## Hf₂ZrNi [P4/mmm, tetragonal]
HSE12 results
DOS within ~0.2 eV of EF: 0.682 states/eV per atom
Fermi-surface average of vF: 3.715 10⁵ m/s

## TaW₄Mo [P2₁/m, monoclinic], (0 0 1) face, 15.5 Å film
MS-PBEl results
DOS within ~0.2 eV of EF: 0.532 states/eV per atom

## Ag3Cu2 [P4/mmm], (110) surface, 8.0 Å film
PBEsol results
DOS within ~0.2 eV of EF: 0.306 states/eV per atom

## Ag₃In₂Sn₂ [C2/m, monoclinic], (0 0 1) face, 9.6 Å film
PBEsol results
remark: doubtful
DOS within ~0.2 eV of EF: 0.382 states/eV per atom

## double perovskite Ba₂YOsO₆
PBEsol results
remark: not the ground state
DOS within ~0.2 eV of EF: 0.307 states/eV per atom
spin polarisation in the vicinity of the Fermi level: 33.66 %
maximum spin magnetic moment on a single atom: 1.301 μB
experiment: ordered moment = 1.65 μB (for Os, at 3.5 K, by neutron diffraction, on a powder)

## Pt₂AuGa₂ [P4/mbm, tetragonal]
LDA results
DOS within ~0.2 eV of EF: 0.257 states/eV per atom

## titanium ditelluride (TiTe₂) [R3̄m, rhombohedral]
HSE06+D3(BJ) results
DOS within ~0.2 eV of EF: 0.287 states/eV per atom
Fermi-surface average of vF: 4.828 10⁵ m/s

## potassium hexabromoosmate (K₂OsBr₆) [C2/m, monoclinic], (0 0 1) face, 17.8 Å film
vdW-DF-C09 results
DOS within ~0.2 eV of EF: 0.649 states/eV per atom
spin polarisation in the vicinity of the Fermi level: -99.32 %
maximum spin magnetic moment on a single atom: 1.311 μB

## La₆Ru₂Zn [C2/m, monoclinic], (0 1 0) face, 10.5 Å film
BEEF-vdW results
DOS within ~0.2 eV of EF: 1.091 states/eV per atom

## W₄Ni₉ [R3̄m, rhombohedral], (101̄1) face, 7.9 Å film
r2SCAN+rVV10 results
DOS within ~0.2 eV of EF: 1.132 states/eV per atom

## Ti₂MoSb [P4/mmm, tetragonal], (1 1 0) face, 12.0 Å film
HSE06 results
DOS within ~0.2 eV of EF: 0.498 states/eV per atom

## La₃Ni₄Si₂ [C2/m, monoclinic], (0 1 0) face, 4.0 Å film
r2SCAN results
DOS within ~0.2 eV of EF: 0.676 states/eV per atom